Task: estimate the mBJ result for InCsSeTe (Fmmm, orthorhombic).
Answer: hole mass (harmonic mean over directions) 0.794 m_e

Task: estimate the PBE result for Pt8Ge3Si5 (Pm) (+2% uniaxial strain along [100]).
Answer: volume 16.1 Å³ per atom

Q: What does PBE give for In2Al3N5 (R-3m) (+1.2% biaxial strain in the (0001) plane)?
A: The strain normal to the (0001) plane is -0.389 %.

Task: estimate the rev-vdW-DF2 result for Ge2Ga2Se5 (P-3m1, trigonal).
Answer: density of states within about 0.2 eV of the Fermi level 0.186 states/eV per atom

Task: estimate the PET-OMat-S (machine-learned potential) result for Sn2Zn3Pt3 (P-6m2, hexagonal) (under biaxial strain of +3% in the (0001) plane, other dimensions fixed).
Answer: energy relative to the unstrained cell 14.68 meV/atom and mean in-plane stress, positive in tension 3.996 GPa

Task: estimate the LDA result for TiO2(B) (C2/m) (+1.6% biaxial strain in the (001) plane) (remark: doubtful).
Answer: hole mass (harmonic mean over directions) 4.059 m_e
When unstrained TiO2 (anatase, I41/amd) is measured, the hole mass is 0.8 m_e (298 K).

Q: What does MACE-MPA-0 (machine-learned potential) give for Rh2Ag3LiO6 (C2/m, monoclinic)?
A: The bulk modulus is 92 GPa.
Measurements on Rh2Ag3LiO6 (C2/m) find a bulk modulus of 106 GPa (293 K, synchrotron powder XRD in a diamond anvil cell).

Q: What does PET-OMat-S (machine-learned potential) give for AgAuI2 (R3m, rhombohedral)?
A: The formation energy is -0.21 eV per atom.